Computed values

DFT (r2SCAN) gives La2YIn3S6 [C2/m] (+1.5% biaxial strain in the (010) plane) a volume per atom of 28.5 Å³ per atom.
hybrid DFT (HSE06) gives VOI [P2/c] a magnetic moment per atom of 0.00 μ_B/atom.
hybrid DFT (HSE06) gives MnCrW₂ [Fm3̄m] a formation enthalpy of 0.69 eV per atom.
DFT (PBEsol) gives titanite-type CaGe₂O₅ [C2/c] (-2.4% biaxial strain parallel to (100)) a volume per atom of 11.0 Å³ per atom. Experimentally, unstrained CaGe2O5 (P1) has a volume of 11.28 Å³/atom (diffraction).
PET-OMat-S (machine-learned potential) predicts that Cu2InSn [Pmmn] (started as P21/m) has a relative energy vs. the Pmmn polymorph of 0.00 meV atom⁻¹.
PET-MAD-S 1.6 (machine-learned potential) predicts that P₃Te₂S₂ [C2/m] (remark: without LO-TO splitting) has a highest-frequency Γ mode without LO–TO splitting of 452 cm⁻¹.
DFT (PBEsol) gives CrVHf₄N₄ [Cm] a volume per atom of 12.1 Å³ per atom.
DFT (LDA) gives antifluorite dimagnesium germanide [Fm3̄m] (+1% uniaxial strain parallel to [001]) an optical transition energy (median) of 2.627 eV.